| Compound | Space group | Case | Theory | Result | expt. |
|---|---|---|---|---|---|
| PbAgBa | P-6m2 | - | DFT-r2SCAN | net spin moment 0.00 μ_B/atom | - |
| Ti2Ga | I4/mcm | - | DFT-PBE | ρ 5.48 g/cm3; energy above the convex hull of competing phases 91 meV atom⁻¹; cohesion energy 4.71 eV/atom; D(EF) 1.16 per eV per atom | - |
| half-Heusler SnPtTh | - | - | r2SCAN+rVV10 | formation enthalpy -1.17 eV/atom | - |
| Fe5Ti3O12 | P1 | - | r2SCAN+U | calculated energy gap 0.90 eV | - |
| HgRb2Se2 | Ibam | - | r2SCAN+rVV10 | compression modulus 22 GPa | - |
| CuTeSeBr | P21/c | - | an optimally tuned hybrid (PBE-based, with a spin-orbit correction) | calculated optimally tuned hybrid-functional separation between the lowest direct gap and the fundamental gap 0.06 eV | - |
| Cr2RbCsCl6 | P21 | - | DFT-r2SCAN | maximum atomic magnetic moment μ_max 3.40 μ_B; magnetisation μ0M 0.00 T; energy by which FM order is favored over the best competing order -5 meV per magnetic atom | - |
| vanadium antimonate | I41md | start: HSE06 | G₀W₀@HSE06 | HSE06+G0W0 band gap 2.17 eV; smallest same-spin direct gap from G0W0 on top of HSE06 2.77 eV; energy separation between spin-up and spin-down conduction band minima from one-shot GW on HSE06 0.27 eV; energy separation between spin-up and spin-down valence band maxima from one-shot GW on HSE06 2.13 eV | - |
| AgAsS2 | P21 | - | DFT-PBE | net spin moment 0.00 μ_B/atom | - |
| Rb2CaVF6 | Fm-3m | - | PET-OMat, quasi-harmonic to first order (on a structure that the potential relaxed and DFT didn't) | average linear thermal expansion coefficient at 300 K (machine-learning potential) 15.9 ×10⁻⁶ K⁻¹; mean linear thermal expansion coefficient from 300 to 1000 K predicted by a machine-learning potential 17.4 ×10⁻⁶ K⁻¹; mean Grüneisen constant at 300 K using a machine-learned force field 1.15; linear thermal expansion coefficient along the a axis at 300 K from a machine-learning potential 15.9 ×10⁻⁶ K⁻¹; linear thermal expansion coefficient along the b axis at 300 K from a machine-learned potential 15.9 ×10⁻⁶ K⁻¹; coefficient of linear thermal expansion parallel to c at 300 K (machine learning force field) 15.9 ×10⁻⁶ K⁻¹ | - |
| Co3ScB2 | P6/mmm | - | DFT-PBE | ρ 6.57 g/cm3; energy above the convex hull of competing phases -34 meV atom⁻¹; cohesion energy 5.83 eV/atom; D(EF) 0.49 per eV per atom | - |
| SbAsCl3F5 | P21/m | - | r2SCAN+D4 | formation enthalpy -1.81 eV/atom | - |
| kieserite-type NiSeO4·H2O | - | - | r2SCAN+U | formation enthalpy -1.06 eV/atom | - |
| Zr3Ti2Bi3 | P63/mcm | - | DFT-r2SCAN | formation enthalpy -0.33 eV/atom | - |
| AlRuO4 | Pnc2 | - | DFT-r2SCAN | current spin polarization along the optimal direction 0.0 %; maximum altermagnetic splitting ΔE_max 0.00 eV; mean altermagnetic band splitting 0.000 eV; altermagnetic (AM) stabilisation energy ΔE = min(E_non-AM) − min(EAM) -20.0 meV per magnetic atom | - |
| GaMnLa | Amm2 | - | DFT-r2SCAN | maximum atomic magnetic moment μ_max 4.22 μ_B; magnetisation μ0M 0.17 T; spin polarization ratio at the Fermi energy (absolute value) 29 %; energy by which FM order is favored over the best competing order -138 meV per magnetic atom | - |
| Sr3NiIrO6 | R-3c | - | DFT-r2SCAN | formation enthalpy -2.15 eV/atom | - |
| beta-TiFeH | Pmma | - | DFT-r2SCAN | volume per atom 9.8 Å³ per atom | - |
| W2Cl7 | P42/mmc | - | r2SCAN+U+rVV10 | calculated min. direct gap 1.34 eV | - |
| V2N | Pnnm | - | the RPA on formation and cohesion (on PBE's orbitals) | RPA energy of formation ΔEf -0.94 eV/atom; atomisation energy per atom within the random phase approximation (RPA) 5.95 eV/atom | V2N (P-31m): formation enthalpy = -264.5 kJ/mol (298 K) |
| SrMnIrO6 | Pna21 | - | DFT-r2SCAN | maximum atomic magnetic moment μ_max 2.37 μ_B; magnetisation μ0M 0.00 T | - |
| VMo2Si6 | Fmmm | no spin | DFT-r2SCAN | ρ 5.79 g/cm3; cohesion energy 5.32 eV/atom; D(EF) 0.35 per eV per atom | - |
| TaBaKSe4 | P21/m | - | DFT-PBE | ρ 4.56 g/cm3; energy above the convex hull of competing phases -71 meV atom⁻¹; cohesion energy 4.38 eV/atom | - |
| Mo3CsS3 | P63/m | - | DFT-HSE06 | calculated energy gap 0.00 eV | - |
| PdLi2O3 | C2/m | - | DFT-r2SCAN | high-frequency dielectric constant ε∞ (r2SCAN) 6.04 | - |
| FeAlO3 | R32 | - | r2SCAN+U | volume per atom 9.3 Å³ per atom | FeAlO3 (Pna21): volume = 9.85 Å³/atom (298 K, diffraction) |
| MoFeO4F | C2/c | - | PBE+U | ρ 3.54 g/cm3 | - |
| PbInBaH | P3m1 | - | DFT-r2SCAN | ρ 6.90 g/cm3; cohesion energy 2.94 eV/atom | - |
| cobalt difluoride | I-42d | - | r2SCAN+U | net spin moment 0.00 μ_B/atom | - |
| SnRhNp | P-62m | - | DFT-PBE | volume per atom 21.4 Å³ per atom | - |
| LiBr | F-43m | start: r²SCAN | G₀W₀@r2SCAN | minimum direct gap from r²SCAN-based G₀W₀ 7.99 eV; direct QP gap minus fundamental QP gap (G_0W_0 from r2SCAN) 0.00 eV | LiBr (Fm-3m): optical gap = 7.2 eV (lowest absorption peak) |
| potassium molybdate(VI) | Fd-3m | - | DFT-HSE06 | calculated min. direct gap 6.34 eV; ρ 3.18 g/cm3; energy above the convex hull of competing phases 43 meV atom⁻¹ | K2MoO4 (monoclinic, C2/m): density = 3.105 g/cm³ (X-ray powder diffraction) |